First-principles data

- Zn2TeSe (P-4m2): HSE06+D3 K_HSE06 61 GPa, G_HSE06 27 GPa, HSE06 Young's modulus 70 GPa, mean sound velocity v_m 2.435 km s⁻¹, modulus of rigidity for the most compliant shear plane and direction 16.6 GPa
- AgErTe2 (P-421m): HSE06+D3 K_HSE06 52 GPa, G_HSE06 27 GPa, HSE06 Young's modulus 70 GPa, mean sound velocity v_m 2.045 km s⁻¹, modulus of rigidity for the most compliant shear plane and direction 15.0 GPa
- Ir2EuSi2 (I4/mmm): HSE06 K_HSE06 130 GPa, G_HSE06 104.3 GPa, HSE06 Young's modulus 247 GPa
- Cu2S (P43212): HSE06 K_HSE06 88 GPa, G_HSE06 24 GPa, HSE06 Young's modulus 66 GPa
- defect chalcopyrite zinc indium telluride: HSE06+D3 K_HSE06 34 GPa, G_HSE06 20 GPa, HSE06 Young's modulus 49 GPa, mean sound velocity v_m 2.011 km s⁻¹, modulus of rigidity for the most compliant shear plane and direction 11.2 GPa
- Cu2CaO4 (I41/a): HSE06 K_HSE06 129.8 GPa, G_HSE06 63 GPa, HSE06 Young's modulus 162 GPa
- spinel Rh2MgO4: HSE06 K_HSE06 195.8 GPa, G_HSE06 66 GPa, HSE06 Young's modulus 178 GPa
- V2Ba3O7 (I4/mmm): HSE06 K_HSE06 111 GPa, G_HSE06 63 GPa, HSE06 Young's modulus 159 GPa
- SiPN3 (P21): HSE06 K_HSE06 152 GPa, G_HSE06 117 GPa, HSE06 Young's modulus 280 GPa
- wurtzite aluminum nitride (P63mc): HSE06 K_HSE06 212.2 GPa, G_HSE06 131 GPa, HSE06 Young's modulus 326 GPa [lab value: bulk modulus 202 GPa (wurtzite), shear modulus 130 GPa, Young's modulus 350 GPa (typical value)]
- scandium aluminate perovskite: HSE06 K_HSE06 229 GPa, G_HSE06 131 GPa, HSE06 Young's modulus 330 GPa [lab value: bulk modulus 218 GPa (orthorhombic perovskite, 298 K), shear modulus 140 GPa (perovskite, isotropic aggregate value)]
- 3R-copper gallium oxide: HSE06 K_HSE06 170 GPa, G_HSE06 63 GPa, HSE06 Young's modulus 169 GPa [lab value: bulk modulus 202 GPa (delafossite, powder)]